According to MACE-MPA-0 (machine-learned potential), Ti$_2$Ta$_2$Ru$_2$Co$_3$Ni$_3$ in Cm has an energy of formation of -0.27 eV per atom. At the r²SCAN+rVV10 level, C$_7$H$_6$Bi$_2$ in P2$_1$ (remark: doubtful: it includes the strain energy of another functional's geometry) shows an energy of formation of 0.23 eV per atom. According to SevenNet-0 (machine-learned potential), ZrNbPt$_2$Pd$_4$ in P4/mmm has an energy of formation of -0.71 eV per atom. According to LDA, NbGe$_2$ in Pnma (remark: doubtful: it includes the strain energy of another functional's geometry) has an energy of formation of -0.33 eV per atom. When NbGe2 (P6222) is measured, the formation enthalpy is -20.8 kcal/mol (298 K). At the r²SCAN+SOC level, CsVCl$_6$ in C2/m shows an energy of formation of -1.50 eV per atom. According to r²SCAN+D3(BJ), In$_2$GeS in Pmn2$_1$ (remark: doubtful: it includes the strain energy of another functional's geometry) has an energy of formation of -0.32 eV per atom. At the PBEsol level, Sc2CuIn3 in P3m1 shows an energy of formation of -0.36 eV per atom. According to HSE06, ZrTiFe2Ir2Al2 in P-4m2 (remark: doubtful: it includes the strain energy of another functional's geometry) has an energy of formation of -0.73 eV per atom. At the PBEsol level, Pt$_3$Ni$_5$Ge$_3$Si$_5$ in Cm shows an energy of formation of -0.56 eV per atom. At the r2SCAN level, AgAlGeS4 in P1 shows an energy of formation of -0.60 eV per atom. At the LDA level, In$_8$As$_7$Sb in R3 (remark: doubtful: it includes the strain energy of another functional's geometry) shows an energy of formation of -0.10 eV per atom. According to PBEsol, Ta2SnSe4 in Imm2 has an energy of formation of -0.73 eV per atom. According to SCAN, KLaSn2O6 in P4/mmm has an energy of formation of -2.41 eV per atom. According to r²SCAN+D3(BJ), C$_6$H$_8$As$_2$O$_4$ in P2$_1$/c has an energy of formation of -0.31 eV per atom. At the mBEEF level, Ga$_6$AlN$_2$As$_5$ in Cm (remark: doubtful: it includes the strain energy of another functional's geometry) shows an energy of formation of -0.32 eV per atom. According to RPA@PBEsol, Cu3Au-type VPt$_3$ (remark: doubtful: it includes the strain energy of another functional's geometry) has an energy of formation of -0.48 eV per atom. In experiments on VPt3 (I4/mmm), the formation enthalpy is -110 kJ/mol (direct synthesis calorimetry at 1473 K). At the HSE06 level, Na$_2$AgRhCl$_6$ in Fm$\bar{3}$m shows an energy of formation of -1.10 eV per atom. According to vdW-DF-cx, NiSb$_4$Te$_7$ in P$\bar{3}$m1 (remark: doubtful: it includes the strain energy of another functional's geometry) has an energy of formation of -0.05 eV per atom. At the vdW-DF-C09 level, CoPt4Ni3Si4 in Pm (remark: doubtful: it includes the strain energy of another functional's geometry) shows an energy of formation of -0.61 eV per atom. According to MACE-MPA-0+D3(BJ) (machine-learned potential), Sr$_3$HfSnO$_7$ in I4mm has an energy of formation of -3.05 eV per atom. According to SCAN+rVV10, Hg$_2$Mg$_3$Se$_5$ in R3m (remark: doubtful: it includes the strain energy of another functional's geometry) has an energy of formation of -0.92 eV per atom. At the r2SCAN level, Li5SbO4 in C2/m shows an energy of formation of -1.78 eV per atom. According to rev-vdW-DF2, HfMo$_3$Se$_2$Te$_6$ in P3m1 has an energy of formation of -0.45 eV per atom. According to PBEsol, Pb$_2$Te$_5$ in C2/m has an energy of formation of -0.08 eV per atom.